Calculated properties

MACE-MPA-0 (machine-learned potential) predicts that corundum V2O3 [R-3c] (-1% biaxial strain in the (10-10) plane) has a strain energy Es of 1.553 meV atom⁻¹ and an average of the two in-plane principal stresses (tension taken as positive) of -2.364 GPa.

DFT-PBE predicts that Cu2Pt [#139] (remark: without LO-TO splitting) has a highest Γ-point phonon frequency of 226 cm⁻¹.

DFT (LDA) predicts that VWS2Se2 [#187] (uniaxial strain ε = +2% along [1-100]) has a net magnetization of 0.00 μ_B/atom.

GFN1-xTB (tight binding) gives Sn2Si3Ge5 [#160] (uniaxial strain ε = +0.75% along [0001]) an atomic volume of 25.0 Å³/atom.

WC+SOC predicts that CoYS3 [#221] has an electronic density of states near the Fermi level (within about 0.2 eV) of 1.056 states/eV per atom.

HSEsol predicts that Hf2ZrPb3O9 [#25] has a computed band gap of 3.12 eV.

DFT-r2SCAN gives AlCuAg [#44] (uniaxial strain ε = +2% along [001]) an electronic density of states near the Fermi level (within about 0.2 eV) of 0.222 states/eV per atom and an average band velocity magnitude at EF of 11.45 10⁵ m/s.

SevenNet-0 (machine-learned potential) gives NbAsP [Cm] a formation energy per atom of -0.59 eV per atom.

DFT-PBE predicts that rock salt indium nitride [#225] has an atomic volume of 13.3 Å³/atom. Experimentally, InN (P63mc) has a volume of 15.39 Å³/atom (diffraction).

DFT-PBEsol gives tetragonal strontium tungstate (uniaxial strain ε = +3.6% along [001]) an average electron effective mass of 2.84 mₑ.

SevenNet-l3i5 (machine-learned potential) gives RhCs2Cl3I3 [#160] a formation energy per atom of -1.11 eV per atom.

LDA+U gives Na2FeO3 [Cmc21] (+1% biaxial strain in the (001) plane) an atomic volume of 13.4 Å³/atom.

DFT-PBEsol predicts that Ti2CaSrO6 [#121] ((001) in-plane biaxial strain of -4.5%, no out-of-plane cell relaxation) has a hole conductivity effective mass (directional harmonic mean) of 0.796 mₑ, a strain energy Es of 65.13 meV atom⁻¹ and an average of the two in-plane principal stresses (tension taken as positive) of -22.34 GPa.

DFT-r2SCAN predicts that w-aluminum nitride has a computed band gap of 4.94 eV. In experiments on AlN (P63mc), the band gap is 6.0 eV (wurtzite, 300 K).

DFT-PBE gives PrTiO3 [R-3c] (+2% biaxial strain in the (0001) plane) a (0001) out-of-plane strain of -2.483 %.

HSE06@PBE predicts that Lu2TaNbO8 [Immm] has a computed minimum direct band gap of 4.445 eV.

PET-OMat-S (machine-learned potential) gives SrBaAsCl [#123] a second-order elastic constant C44 of 12.67 GPa, a Poisson's ratio (Hill) of 0.252, a polycrystalline longitudinal sound velocity of 3.703 km/s, a polycrystalline shear wave velocity of 2.133 km/s and a Debye characteristic temperature from elastic data of 218.4 K.

DFT-r2SCAN gives AlIn7Sb7As [#6] an atomic volume of 33.6 Å³/atom.

PBE+D3 gives CuBa2HgO4 [#123] an atomic volume of 19.0 Å³/atom.

PET-OMAD-S (machine-learned potential) predicts that WGa3Sc3O12 [#146] has a second-order elastic constant C44 of 69.44 GPa, a Poisson's ratio (Hill) of 0.355, a polycrystalline longitudinal sound velocity of 5.932 km/s, a polycrystalline shear wave velocity of 2.815 km/s and a Debye characteristic temperature from elastic data of 426.9 K.

DFT-PBE gives NiZr3Ge3 [#12] a maximum local spin moment of 0.000 μ_B.

GFN1-xTB (tight binding) predicts that GaAl2As3 [I-4m2] (+2% biaxial strain in the (001) plane) has a strain energy Es of 4.037 meV atom⁻¹ and an average of the two in-plane principal stresses (tension taken as positive) of 1.399 GPa.

DFT-PBEsol gives BaCoCO2 [P4/mmm] (on the lattice of SrCoCO2) a net magnetization of 0.14 μ_B/atom.

PET-OMAD-S (machine-learned potential) predicts that geikielite (magnesium titanate) (-1% isotropic strain within the (0001) plane) has an atomic volume of 10.1 Å³/atom. When unstrained MgTiO3 (R-3) is measured, the volume is 10.25 Å³/atom (diffraction).

DFT-PBE gives MgCaH4 [#123] a formation energy per atom of -0.37 eV per atom.

DFT-r2SCAN predicts that LuYLa2O6 [#156] has a computed band gap of 3.89 eV.

DFT-PBEsol predicts that AlIn2As3 [#156] has a Debye characteristic temperature from elastic data of 272.4 K.

DFT-PBEsol predicts that Ni2YP2 [#139] (cell parameters taken from YNi2Si2) has an average distance from each atom to its closest neighbor of 2.434 Å and a ⟨d⟩ from the P site to its 5 NNs of 2.305 Å.

PBE0@PBE gives Ba2BiTaO6 [R-3] (+1% uniaxial strain along [0001]) a computed band gap of 4.40 eV. When Ba2BiTaO6 (R-3) is measured, the band gap is 3.2 eV (film, 40 nm, optical absorption).

GFN1-xTB (tight binding) predicts that Mo3WS6Se2 [#156] (remark: doubtful: it relaxed to a cell whose proportions differ from the given one's by over 8%) has an atomic volume of 18.0 Å³/atom.

DFT-PBEsol predicts that InYN2 [#123] (cell parameters taken from YScN2) has a GH of 124.1 GPa, an E_Hill of 311.3 GPa, a second-order elastic constant C11 of 378.5 GPa, a second-order elastic constant C12 of 128.8 GPa, a second-order elastic constant C13 of 121.4 GPa and a second-order elastic constant C33 of 397.5 GPa.

PET-OMat-S (machine-learned potential) predicts that InAlN2 [P3m1] (-1.5% uniaxial strain along [0001]) has an atomic volume of 13.1 Å³/atom.